DFT results

1. sodium ferrite (space group C2/m, no. 12), +1% biaxial strain in the (001) plane: GGA-PBEsol (remark: doubtful) cell parameter along the b axis 2.980 Å, average nearest-neighbour interatomic distance 2.097 Å, shortest O nearest-neighbour distance 2.009 Å, first-shell O bond distance (max.) 2.109 Å
2. AgCuO (space group Cmme, no. 67), at 2.5 GPa: GGA-PBEsol (remark: doubtful) cell parameter along the b axis 8.001 Å, lattice parameter c 3.429 Å
3. chromium trioxide (space group Ama2, no. 40), +2% uniaxial strain along [100]: r2SCAN+D3(BJ) (remark: doubtful) cell parameter along the b axis 8.229 Å, average nearest-neighbour interatomic distance 1.628 Å, shortest Cr nearest-neighbour distance 1.584 Å; vs lab value: CrO3 (Ama2): a = 5.743, b = 8.557, c = 4.789 Å (diffraction, on the paper's own axes)
4. Cd2SnZnO4 (space group Amm2, no. 38), at 8 GPa: PBE+D3(BJ) cell parameter along the b axis 6.887 Å, D_calc 7.639 g/cm3, average nearest-neighbour interatomic distance 2.142 Å, shortest O nearest-neighbour distance 2.038 Å, relative volume variation -7.349 %